We ran PBEsol on orthorhombic SrAsH (Cmcm) and found that its coherence length without defects is 105 nm, its product of λ and the phonons' mean square energy is 700 meV², its spread of the superconducting gap over the Fermi surface is 99 %, its London penetration depth without defects is 82 nm and its logarithmic mean energy of the phonons that couple is 12.4 meV.
We ran r²SCAN on trigonal Th2YC (P-3m1) (no spin) and found that its density is 8.59 g/cm³, its cohesive energy is 6.06 eV/atom and its states at Fermi level is 1.425 per eV per atom.
When hexagonal AgBa2LiAs2 (P-6m2) is calculated with r2SCAN+rVV10, the volume is 27.1 Å³ per atom.
When orthorhombic SiHBr (Pnma) is calculated with r2SCAN+rVV10, the energy of formation is -0.34 eV per atom.
Experiment gives NbBiO4 (P-1) a volume of 13.55 Å³/atom (diffraction). When monoclinic NbBiO4 (P2/c) is calculated with HSE06, the volume is 13.2 Å³ per atom.
When rhombohedral PtK4H6 (R-3m) is calculated with r²SCAN, the highest vibration at Γ, without the longitudinal shift is 2016 cm⁻¹, the lowest optical vibration is 51 cm⁻¹ and the frequency of H in step with its own copies is 1239 cm⁻¹.
We ran r²SCAN on Ti6PdSb (Pm-3) and found that its density is 6.38 g/cm³, its energy above competing phases is 5 meV/atom, its cohesive energy is 4.73 eV/atom and its states at Fermi level is 0.76 per eV per atom.
We ran r2SCAN, for the best-conducting or the mean polarisation on hexagonal CrSr3N3 (P6_3/m) and found that its photon energy at which transitions between bands give an ε2 of 1 for the best-conducting or the mean polarisation is 0.43 eV.
We ran r2SCAN+rVV10 on monoclinic LaBr3Cl2O4 (P2/m) and found that its volume is 23.8 Å³ per atom.
When cubic HgKF3 (Pm-3m) is calculated with HSE06, the calculated band gap is 2.27 eV.
When orthorhombic SnCl2F2 (Cmce) is calculated with r2SCAN+rVV10, the highest vibration at Γ, without the longitudinal shift is 521 cm⁻¹, the strongest Raman line between 120 and 400 cm⁻¹ is 361 cm⁻¹, the scattering efficiency of the strongest Raman line between 120 and 400 cm⁻¹ is 406.5 10⁻⁹ per cm and steradian, the scattering efficiency of all the Raman lines between 120 and 400 cm⁻¹, longitudinal ones aside is 426.9 10⁻⁹ per cm and steradian and the share of the strongest Raman line between 120 and 400 cm⁻¹ in the area of all above 50 cm⁻¹, longitudinal ones aside is 55 %.
We ran HSE06 on monoclinic CdLi5O3 (P2_1/m) and found that its volume is 9.7 Å³ per atom.